According to PET-MAD-S 1.6 (machine-learned potential), Be8HfNb3 (Fmmm, #69) (remark: without LO-TO splitting) has a highest zone-center phonon frequency of 686 cm⁻¹.

According to HSE06+BSE, copper(I) dicyanamide (Cmcm, #63) has a binding energy of the lowest direct exciton of 0.512 eV, an energy of the lowest bright exciton of 3.095 eV and a refractive index at 589 nm with excitons of 2.435.

At the DFT (PBEsol) level, USb2O6 (P-3m1, #164) (remark: doubtful) shows a mean electronic relative permittivity of 8.965 and a long-wavelength refractive index (mean over directions) of 2.994.

According to SCAN, Sn2BiSbTe5 (Cmc2_1, #36) (remark: doubtful: it includes the strain energy of another functional's geometry) has a formation energy of -0.06 eV per atom.

According to DFT (PBEsol), Ru2NiSn (P4/mmm) has a volume of 14.1 Å³ per atom.

At the GLLB-SC level, Rb2TeBr2Cl2I2 (C2/m, #12) (uniaxial strain ∥ [010]: -4.5%) (remark: doubtful) shows a mean electron effective mass of 0.59 electron masses.

At the PET-OMat-S (machine-learned potential) level, PdAgZnAl (F-43m, #216) shows a volume of 15.3 Å³ per atom.

At the DFT-LDA level, TiNi2Si6 (P-3m1, #164) (under biaxial strain of -3% in the (0001) plane) shows a density of states within about 0.2 eV of the Fermi level of 0.390 states/eV per atom.

According to HSE06 hybrid DFT, ordered Hg0.2Mg0.8S (I-4, #82) has a calculated smallest direct gap of 3.448 eV and a median energy of the optical transitions of 7.689 eV.

At the HSE06 hybrid DFT level, lithium metagermanate (Cmc2_1, #36) (lattice fixed to that of Li2SiO3) shows a calculated band gap of 5.86 eV. Experiment gives unstrained Li2GeO3 (Cmc21) an optical gap of 6.0 eV.

At the DFT (PBEsol) level, Ni3FeS4 (I-42m, #121) shows a volume of 15.1 Å³ per atom.

At the r2SCAN meta-GGA level, Ba2CuPd3Zn4 (C222) (+2% uniaxial strain along [100], other dimensions held) shows a mean distance to the nearest neighbour of 2.718 Å, a shortest distance from Pd to its first shell of neighbours of 2.553 Å and a longest distance from Pd to its first shell of neighbours of 2.584 Å.

At the MACE-MPA-0 (machine-learned potential) level, Al5Pt4Mn (P4/mmm) shows a bulk modulus of 176 GPa.

According to r2SCAN meta-GGA, Y2Pd2O5 (P4_2/m, #84) has a hole mass (harmonic mean over directions) of 2.885 m_e, a shear modulus (Hill average) of 49.91 GPa, a Young's modulus (Hill average) of 135.4 GPa, an elastic constant C11 of 230.0 GPa and an elastic constant C12 of 108.9 GPa.

According to HSE06 hybrid DFT, TiZnAl (P6_3/mmc, #194) (uniaxial strain ∥ [1-100]: -2%) has a calculated band gap of 0.00 eV.

At the optB86b-vdW level, Ne (Im-3m) (at 2 GPa) (remark: doubtful) shows a hole mass (harmonic mean over directions) of 4.392 m_e.

At the r2SCAN meta-GGA level, MoRu6 (C2/m, #12) (under biaxial strain of -2.4% in the (001) plane) shows a volume of 13.5 Å³ per atom.

At the r2SCAN meta-GGA level, Ag2SnSbSe4 (P2/m, #10) ((001)-plane biaxial strain: -3.6%, cell clamped out of plane) shows a density of states within about 0.2 eV of the Fermi level of 0.186 states/eV per atom, an energy relative to the unstrained cell of 30.18 meV/atom and a mean in-plane stress, positive in tension of -6.216 GPa.

According to r2SCAN meta-GGA, Ti2Si (I4/mcm) (on the lattice of Ti2Ge) has a mean distance to the nearest neighbour of 2.619 Å and a mean distance from the Si site to its 10 nearest neighbours of 2.636 Å.

At the PET-OMat-S (machine-learned potential) level, La2LiAuIn4 (Amm2, #38) (remark: without LO-TO splitting) shows a highest zone-center phonon frequency of 344 cm⁻¹.

According to MACE-MPA-0 (machine-learned potential), CuCrS2 (R3m) has a formation energy of -0.39 eV per atom.

According to r2SCAN meta-GGA, ordered GaAs0.4Sb0.6 (R3m, #160) (under biaxial strain of -0.75% in the (0001) plane) has a lattice constant a of 4.180 Å, a lattice constant c of 51.76 Å, a density of 5.493 g/cm³, a mean distance to the nearest neighbour of 2.526 Å, a shortest distance from Sb to its first shell of neighbours of 2.596 Å and a longest distance from Sb to its first shell of neighbours of 2.658 Å.

At the HSE06 hybrid DFT level, CaGeTe2 (Fd-3m) shows an onset of strong absorption (10 per μm) of 2.356 eV, a reflectance at 589 nm of 39.29 %, a refractive index at 589 nm of 4.359, an extinction coefficient at 589 nm of 0.005, a refractive index at 193 nm of 0.533 and an extinction coefficient at 193 nm of 1.836.

According to HSE06 hybrid DFT, KNbO3 (Amm2) (at 2.5 GPa) (remark: doubtful) has a hole mass (harmonic mean over directions) of 1.545 m_e.

According to r2SCAN meta-GGA, Ir3Ge7-type molybdenum antimonide (uniaxial strain ∥ [001]: +2%) has a calculated band gap of 0.00 eV.

According to LAK, Sc2In2Sb3F3 (C2, #5) (remark: doubtful: it includes the strain energy of another functional's geometry) has a formation energy of -1.75 eV per atom.

According to MACE-MPA-0 (machine-learned potential), TiWMn4 (F-43m) has a bulk modulus of 202 GPa.

At the AM05 level, sillimanite (Al2SiO5) (Pnma, #62) shows a calculated smallest direct gap of 5.311 eV. In the lab, it shows a band gap of 9.1 eV (single crystal, XPS valence edge plus core-level electron energy loss onset).

At the r²SCAN+D3(BJ) level, Bi2Al2Te3S3 (Pm, #6) shows a mean electron effective mass of 0.26 electron masses.

According to PET-OMat-S (machine-learned potential), V12W2SiGe (Fm-3, #202) (remark: without LO-TO splitting) has a highest zone-center phonon frequency of 334 cm⁻¹.

At the r2SCAN meta-GGA level, YFe2Al2 (I4/mmm, #139) (AFM, alternating (110) planes) shows a volume of 17.4 Å³ per atom.

At the HSE12 level, C2H6Zn (P2_1/c, #14) (at a pressure of 4 GPa) shows a calculated smallest direct gap of 6.009 eV.